Simulation summary

compound, space group, case, experiment, theory, remark, result
(100) MnAuCs₂Br₆ surface, "I4/mmm, No. 139", 11.6 Å thick, -, r²SCAN+rVV10, -, magnetization M 0.4 Bohr magnetons per atom
Hf2Pt2S3Se5, -, "neutral S-on-Pt antisite in a sheet, 36-atom cell, from the pure elements", -, DFT-r2SCAN, -, defect formation enthalpy ΔHf 2.6 eV
(100) ordered CdSe₀.₂Te₀.₈ surface, "I4̄m2, No. 119", 6.8 Å thick, "bulk CdSe0.2Te0.8 (alloy, F-43m): band gap 1.43 eV (photoluminescence)", PBEsol+D3, -, calculated energy gap 1.4 eV
Ti3CrN4, R-3m, "(11-20) surface, 7.4 Å film", -, DFT-HSE06, -, electronic density of states near the Fermi level (within about 0.2 eV) 0.191 states/eV per atom; near-EF spin polarization -7.23 %
ordered Zr₀.₅Ti₀.₅Se₂, "P2/m, No. 10", "Ru on the Ti site, 1 out of 4", -, DFT-HSE06, doubtful: it includes the strain energy of another functional's geometry, substitution energy 3.4 eV
AlWTiC, "P6̄m2, No. 187", -, -, DFT-r2SCAN, -, unit-cell parameter a 3.009 Å; lattice parameter c 13.64 Å
Ca3PdIn3Ge2, P31m, "Si substituting for Ge, 1 in 6", -, DFT-r2SCAN, "doubtful: the k-mesh, or the interpolation on it, may be too coarse", electronic density of states near the Fermi level (within about 0.4 eV) 0.308 states/eV per atom
(010) RuUB₄ surface, "Cmmm, No. 65", 14.0 Å thick, -, DFT-r2SCAN, -, work function 3.1 eV
(112̄0) Al₂Ga₃N₂As₃ surface, "R3m, No. 160", 7.3 Å thick, -, HSE03, -, valence band maximum below the vacuum level 5.4 eV
(001) AgCs₂Cl surface, "Cmcm, No. 63", 4.9 Å thick, -, DFT-r2SCAN, -, calculated min. direct gap 1.279 eV
Al₅Ni₂, "C2/c, No. 15", -, -, TASK, -, electronic density of states near the Fermi level (within about 0.4 eV) 0.254 states/eV per atom
HfSc₅N₆, "C2/m, No. 12", "Mo on the Sc site (site 1 of 3), 1 out of 15", -, DFT-PBEsol, doubtful, substitution energy 3.2 eV
Ir₂TbSi₂, "I4/mmm, No. 139", -, -, DFT-HSE06, -, magnetization M 1.2 Bohr magnetons per atom
Ti₅Ta, "P6/mmm, No. 191", -, -, PET-OMat-S (machine-learned potential), -, volume 17 Å^3/atom
BiInMg, "F4̄3m, No. 216", "neutral Bi-on-In antisite, supercell of 24 atoms", -, DFT-HSE06, -, calculated occupied-unoccupied gap 0.000 eV
SnIn₃Ag₁₀Sb₂, "Pm, No. 6", "neutral Sb vacancy (next to 5 Ag, 2 In and 2 Sn), supercell of 32 atoms", -, HSEsol, -, electronic density of states near the Fermi level (within about 0.4 eV) 0.288 states/eV per atom
NaKPH, "P3m1, No. 156", -, -, TM, -, directional harmonic mean hole mass ⟨1/mh*⟩⁻¹ 1.054 m₀
Fe₄La₄Si₅Ge₃, "Cm, No. 8", -, -, DFT-HSE06, -, calculated energy gap 0.0 eV
U₂SbAsSe₂, "P2₁/m, No. 11", -, -, DFT-r2SCAN, -, electronic density of states near the Fermi level (within about 0.4 eV) 0.832 states/eV per atom; near-EF spin polarization 79.26 %; largest atomic spin magnetic moment 2.523 Bohr magnetons
ZnCaBaAs₂, "Cmc2₁, No. 36", -, -, DFT-PBEsol, -, ΔEf -1.0 eV/atom
GaZn₃Ba₃, "P1̄, No. 2", "K on the Ba site (7-fold site), 1 out of 12", -, DFT-r2SCAN, -, "unit-cell parameter a 5.139 Å; unit-cell parameter b 6.215 Å; lattice parameter c 15.11 Å; doped-site bond distance d_avg, averaged over the 7 nearest neighbours 3.621 Å; volumetric strain based on volume per atom -0.092 %"
MgZr2Pd9, P4/mmm, "neutral Mg-on-Pd antisite (site 2 of 4), 24-atom cell", -, r²SCAN+SOC, -, electronic density of states near the Fermi level (within about 0.4 eV) 0.251 states/eV per atom
Pd₄Hf₃Ge₂Si₂, "C2/m, No. 12", "neutral Si-on-Pd antisite, supercell of 33 atoms", -, DFT-r2SCAN, -, mean radial displacement of the defect's first coordination shell (positive outward) -0.029 Å; greatest distance moved by any host atom 0.236 Å
Sc4SiTe3, I4/mmm, "I substituting for Te (site 1 of 2), 1 in 15", -, r²SCAN+rVV10, -, electronic density of states near the Fermi level (within about 0.4 eV) 0.468 states/eV per atom
Ag₃AsS₄, "Pmn2₁, No. 31", "Ru on the Ag site (site 2 of 2), 1 out of 12", -, DFT-r2SCAN, -, "unit-cell parameter a 7.868 Å; unit-cell parameter b 6.942 Å; lattice parameter c 6.680 Å; doped-site bond distance d_avg, averaged over the 4 nearest neighbours 2.182 Å; volumetric strain based on volume per atom 0.833 %"
SnPt₃Sr₂, "R3̄m, No. 166", "neutral H at an interstitial site, 24-atom cell, chemical potentials of the pure elements", -, DFT-PBEsol, -, defect formation enthalpy ΔHf -0.1 eV
(110) Ga₅Co₄Rh surface, "P4/mmm, No. 123", 4.1 Å thick, -, PET-OMat-S (machine-learned potential), -, γ_surf 1.4 J m⁻²
RbSnCl3, P21/m, -, -, DFT-PBEsol, -, effective mass of electrons 3.11 m₀
Zn₈Ag₄La, "C2/m, No. 12", "neutral C at an interstitial site, supercell of 26 atoms", -, DFT-PBEsol, -, electronic density of states near the Fermi level (within about 0.4 eV) 0.406 states/eV per atom
AlAu₂Zr, "Fm3̄m, No. 225", "Hf on the Zr site, 1 out of 8", -, TM, doubtful: it includes the strain energy of another functional's geometry, substitution energy 0.1 eV
K₂B₂S₇, "P1̄, No. 2", "Ba on the K site, 1 out of 8", -, r²SCAN+D4, doubtful: it includes the strain energy of another functional's geometry, substitution energy -1.1 eV
(100) Sn₂PbTe₃ surface, "Immm, No. 71", 11.2 Å thick, -, DFT-HSE06, -, valence band maximum below the vacuum level 4.4 eV